{"formula": "Ti3LiS6", "sg": "P-3m1", "xc": "r²SCAN", "remark": "doubtful: it includes the strain energy of another functional's geometry", "formation enthalpy [eV/atom]": -1.57}
{"formula": "TlCu2Se2", "sg": "I4/mmm", "experiment": "formation enthalpy = -118.6 kJ/mol (298 K, EMF of cells with a Cu+ solid electrolyte)", "xc": "PET-OMat-S (machine-learned potential)", "formation enthalpy [eV/atom]": -0.25}
{"formula": "cesium germanium triiodide", "sg": "Pnma", "xc": "r2SCAN+rVV10", "remark": "doubtful: it includes the strain energy of another functional's geometry", "formation enthalpy [eV/atom]": -1.16}
{"formula": "Mg3Zn4O7", "sg": "R3m", "case": "R3m order with 29% unlike pairs", "xc": "PBEsol", "remark": "doubtful: it includes the strain energy of another functional's geometry", "formation enthalpy [eV/atom]": -1.90}
{"formula": "Ti2N2O", "sg": "Cmc21", "xc": "SevenNet-l3i5+D3(BJ) (machine-learned potential)", "formation enthalpy [eV/atom]": -1.81}
{"formula": "copper indium diselenide", "sg": "R3m", "experiment": "CuInSe2 (I-42d): formation enthalpy = -200 kJ/mol", "xc": "PET-OMat-S (machine-learned potential)", "formation enthalpy [eV/atom]": -0.39}
{"formula": "Zr2CaPbO6", "sg": "P4/mmm", "xc": "LDA", "remark": "doubtful: it includes the strain energy of another functional's geometry", "formation enthalpy [eV/atom]": -3.16}
{"formula": "Ba2TiNbO6", "sg": "P4/mmm", "xc": "MACE-MPA-0 (machine-learned potential)", "formation enthalpy [eV/atom]": -3.08}
{"formula": "BiSbTe3", "sg": "C2/m", "case": "C2/m atomic arrangement with 67% mixed pairs", "xc": "PBE+D3(BJ)", "formation enthalpy [eV/atom]": -0.17}
{"formula": "zirconium silicate", "sg": "P-421m", "experiment": "ZrSiO4 (zircon, I41/amd): formation enthalpy = -2033.4 kJ/mol (298 K)", "xc": "PBE", "formation enthalpy [eV/atom]": -2.86}
{"formula": "Sc2CS", "sg": "R3m", "xc": "LDA", "formation enthalpy [eV/atom]": -0.91}
{"formula": "ThCr2Si2-type Ru2BaAs2", "sg": "I4/mmm", "xc": "MACE-MPA-0 (machine-learned potential)", "formation enthalpy [eV/atom]": -0.71}
{"formula": "VLi7As4", "sg": "C2/c", "xc": "r²SCAN", "formation enthalpy [eV/atom]": -0.80}
{"formula": "B11 AgTi", "experiment": "formation enthalpy = -3.199 kJ/mol (powder, direct synthesis calorimetry)", "xc": "revPBE", "formation enthalpy [eV/atom]": -0.05}
{"formula": "ordered RuGe0.25Si0.75", "sg": "Pm", "xc": "PBE", "remark": "doubtful: it includes the strain energy of another functional's geometry", "formation enthalpy [eV/atom]": -0.45}
{"formula": "NiCo2Ru3", "sg": "P-3m1", "xc": "PBE", "remark": "doubtful: it includes the strain energy of another functional's geometry", "formation enthalpy [eV/atom]": 0.30}
{"formula": "SmRh2InBi", "sg": "I4mm", "xc": "r²SCAN", "remark": "doubtful: it includes the strain energy of another functional's geometry", "formation enthalpy [eV/atom]": -0.49}
{"formula": "Nb2TaK3O9", "sg": "Cm", "xc": "PBEsol", "formation enthalpy [eV/atom]": -2.68}
{"formula": "2H-TaS2", "sg": "P63/mmc", "experiment": "formation enthalpy = -354 kJ/mol, or -1.223 eV/atom (powder, Kubaschewski's thermochemical tables)", "xc": "r2SCAN+rVV10", "remark": "doubtful: it includes the strain energy of another functional's geometry", "formation enthalpy [eV/atom]": -1.25}
{"formula": "CsCrOF3", "sg": "Pbam", "xc": "PBE+U", "formation enthalpy [eV/atom]": -2.65}
{"formula": "ZnCdMgO3", "sg": "P3m1", "xc": "PBE", "formation enthalpy [eV/atom]": -1.68}
{"formula": "Ni2TiSrSb2", "sg": "R3m", "xc": "r2SCAN+rVV10", "remark": "doubtful: it includes the strain energy of another functional's geometry", "formation enthalpy [eV/atom]": -0.67}
{"formula": "SnSi5Ge6", "sg": "C2", "xc": "PET-OMAD-S (machine-learned potential)", "formation enthalpy [eV/atom]": 0.03}
{"formula": "CrMoN2", "sg": "R-3m", "xc": "optB88-vdW", "remark": "not the ground state", "formation enthalpy [eV/atom]": -0.70}
{"formula": "LiCsO", "sg": "P63/mmc", "xc": "MACE-MPA-0 (machine-learned potential)", "formation enthalpy [eV/atom]": -1.26}
{"formula": "Sn3AgAu", "sg": "C2", "xc": "PBEsol", "formation enthalpy [eV/atom]": -0.06}
{"formula": "Ru5GeSi2", "sg": "P2/m", "xc": "RPBE", "remark": "doubtful: it includes the strain energy of another functional's geometry", "formation enthalpy [eV/atom]": -0.31}
{"formula": "NbLaBa2O6", "sg": "Fm-3m", "xc": "SevenNet-l3i5 (machine-learned potential)", "formation enthalpy [eV/atom]": -2.96}
{"formula": "MoVN2", "sg": "P63/mmc", "xc": "vdW-DF2", "remark": "doubtful: it includes the strain energy of another functional's geometry", "formation enthalpy [eV/atom]": -0.90}
{"formula": "NiAs-type molybdenum mononitride", "sg": "P63/mmc", "experiment": "MoN (phase not stated): formation enthalpy = -70 kJ/mol", "xc": "PBEsol", "formation enthalpy [eV/atom]": -0.63}
{"formula": "titanium nitride", "sg": "P63/mmc", "experiment": "TiN (Fm-3m): formation enthalpy = -334 kJ/mol", "xc": "PBE", "formation enthalpy [eV/atom]": -1.59}
{"formula": "LiGeH3O3", "sg": "Pna21", "xc": "PBE+D3(BJ)", "formation enthalpy [eV/atom]": -1.11}